crystal & symmetry & case & theory & result & experiment \\
\hline
Hf3Zr3Al6C10 & P3m1 & +4.5% biaxial (11-20) strain at constant perpendicular cell length & PET-OMAD-S (machine-learned potential) & E_strained − E_unstrained 62.90 meV atom⁻¹; average in-plane stress (tensile positive) 17.05 GPa & - \\
In2AlGaO6 & R3 & - & DFT (PBEsol) & harmonic mean of the directional hole effective masses 1.649 m_0 & - \\
In2PAs & P-4m2 & - & RPBE & min. optical phonon freq. at Γ (imag. as negative) 60.04 cm-1 & - \\
CsCl-type RhMg & Pm-3m & - & DFT (PBEsol) & atomic volume 14.7 A^3/atom & volume 14.88 Å³/atom (diffraction) \\
TaWAs2 & Pmm2 & biaxially strained by -1.2% in the (100) plane & DFT (r2SCAN) & largest W–ligand distance in the first coordination shell 2.559 angstrom; strain perpendicular to the (100) plane 1.058 % & - \\
Cs2AgYCl6 & Fm-3m & - & WC & harmonic mean of the directional hole effective masses 0.809 m_0 & - \\
Mo5B2Si & I4/mcm & - & vdW-DF & calculated Eg 0.00 eV & band gap 0 eV (a metal, no gap) \\
BaPbO3 & Imma & +2.4% biaxial strain in the (001) plane & DFT (PBEsol) & E_strained − E_unstrained 9.668 meV atom⁻¹; average in-plane stress (tensile positive) 3.908 GPa & - \\